Within HSE06, Mo3B2 (P4/mbm) is found to have an electronic density of states near the Fermi level (within about 0.4 eV) of 0.404 states/eV per atom. Within PET-OMAD-S (machine-learned potential), TaNb3S8 (Immm) is found to have a formation energy of -0.97 eV per atom. A (100) slab of BaZnTiSe4 (P4/nbm) (slab thickness = 8.1 Å) was studied in HISS, where its ionization potential (IP) equals 6.74 eV. Nb substituting for Mo (Nb_Mo) (next to 2 V and 6 W) in VW5Mo6 (Immm) (1/12 substitution) was studied in PBEsol (remark: doubtful: it relaxed to a cell whose proportions differ from the given one's by over 8%), where its electronic density of states near the Fermi level (within about 0.4 eV) equals 0.495 states/eV per atom. A (110) slab of full-Heusler TiRu2Si (slab thickness = 10.5 Å) was studied in HSE06, where its computed bandgap energy equals 0.00 eV. As measured, bulk TiRu2Si (Fm-3m) has a band gap of 0.24 eV (polycrystal). Within MACE-MPA-0 (machine-learned potential), In2GaTe3 (C2/m) is found to have a cell volume per atom of 29.4 Å3/atom. Within r2SCAN, Be substituting for Mg (BeMg) in orthorhombic magnesium silicon nitride (1/8 substitution) (remark: doubtful: the cell isn't fully relaxed) is found to have a substitution energy of 0.61 eV. Zr2RuZn (P4/mmm) was studied in LDA (remark: doubtful: it includes the strain energy of another functional's geometry), where its formation energy equals -0.43 eV per atom. Within TASK, YSc2InN4 (P2/m) is found to have an electron effective mass m* of 0.36 m_e. Within MS0, B1 cerium(III) nitride is found to have an electronic density of states near the Fermi level (within about 0.4 eV) of 1.153 states/eV per atom. Within HSE06+D3, a 2D form of ScBi2SbSe6 (Cm) (2-layer slab) is found to have an electron effective mass m* of 0.21 m_e. FeSbTe (Pnma) was studied in PET-OMat-S (machine-learned potential) (remark: not the ground state), where its Θ_D (elastic) equals 117.3 K. Neutral antisite Se on the S sublattice (SeS) (site 1 of 2) in Pb4S3Se (Pmm2) (supercell size: 32 atoms) was studied in rVV10, where its average outward relaxation of the first-neighbor shell around the defect equals 0.048 Å and its displacement d_max of the most displaced host atom equals 0.056 Å. Within RPA@r2SCAN, ilmenite magnesium metastannate is found to have a formation energy of -2.38 eV per atom. Within r2SCAN, a (110) slab of VMo (Fd-3m) (slab thickness = 10.8 Å) is found to have an average nearest-neighbor distance of 2.601 Å, a separation of the film's two opposite outermost atomic planes of 8.547 Å and a separation of the closest pair of atoms of 2.583 Å. Within PBEsol, La2Ru3Ni (R-3m) is found to have an electronic density of states near the Fermi level (within about 0.4 eV) of 0.946 states/eV per atom. A (010) slab of In3AlN2As2 (Cm) (slab thickness = 7.3 Å) was studied in HSE06, where its ionization potential (IP) equals 5.09 eV. Neutral antisite Si on the Co sublattice (SiCo) in TiCoSi (P4/nmm) (24-atom cell, μ_i = μ_i(pure element)) was studied in MACE-MPA-0 (machine-learned potential), where its E_form equals 0.51 eV. Within rMS-RPBEl, the (110) surface of MgPdAuZn (F-43m) (11.1 Å film) (remark: doubtful: it includes the strain energy of another functional's geometry) is found to have a γ_surf of 0.98 J/m². Within r2SCAN+SOC, La2Sb (P4/nmm) (remark: doubtful: it includes the strain energy of another functional's geometry) is found to have a formation energy of -1.04 eV per atom. In experiments on La2Sb (I4/mmm), the formation enthalpy is -293.8 kJ/mol, or -1.015 eV/atom (300 K, direct-reaction isoperibol calorimetry). AlGa3Se2S2Te2 (P1) was studied in r2SCAN (remark: doubtful), where its reciprocal of the direction-averaged inverse hole effective mass equals 1.766 m_e. Rh substituting for Si (RhSi) in beta-YPS (C2/m) (1/6 substitution) was studied in vdW-DF-C09, where its net spin magnetisation per cell equals 1 μB and its max. atomic spin moment m_s equals 0.545 μB. HfGe2BiO8 (I-4m2) was studied in r2SCAN+D3(BJ), where its cell volume per atom equals 12.3 Å3/atom. Within PBEsol, a (10-10) slab of Y3Ag3Si2Ge (P-62m) (slab thickness = 18.1 Å) is found to have an E_vac − E_F of 2.95 eV. Within PBEsol, a 2D form of TiGeTe4 is found to have an EA of 4.15 eV. A (110) slab of MoRh2Al (P4/mmm) (slab thickness = 6.0 Å) was studied in r2SCAN+D3(BJ)+SOC, where its E_vac − E_F equals 4.67 eV. Within SCAN0, In substituting for Ga (InGa) (site 1 of 2) in GaAlBAs3 (Pm) (1/4 substitution) is found to have a computed largest spacing between adjacent energy levels near the Fermi level of 1.958 eV and a computed ε(lowest unoccupied) − ε(highest occupied) of 1.958 eV. A neutral vacancy on the In sublattice (VIn) (site 3 of 4) in In4P3Sb (P1) (32-atom cell, μ_i = μ_i(pure element)) was studied in PET-OMat-S+D3(BJ) (machine-learned potential), where its E_form equals 1.98 eV. Within HSE06, Ti substituting for Zr (site 2 of 2) in Zr2Ta2WC5 (Cm) (1 in 6) is found to have a substitution energy of 0.20 eV. Within PET-OMat-S (machine-learned potential), a (110) slab of ZrPd5In4 (P4/mmm) (slab thickness = 7.1 Å) is found to have a γ_surf of 0.81 J/m². Within PBEsol, Ti substituting for Nb (site 2 of 2) in Nb3MnSe6 (P6322) (1 in 12) is found to have a lattice parameter a of 5.982 Å, a lattice constant c of 12.56 Å, a ⟨d_NN⟩ (dopant site, 6-fold coordination) of 2.572 Å and a relative change in mean atomic volume of -0.502 %. Within PBEsol+D3, AuAg2 (Immm) (remark: doubtful: it includes the strain energy of another functional's geometry) is found to have a formation energy of -0.02 eV per atom.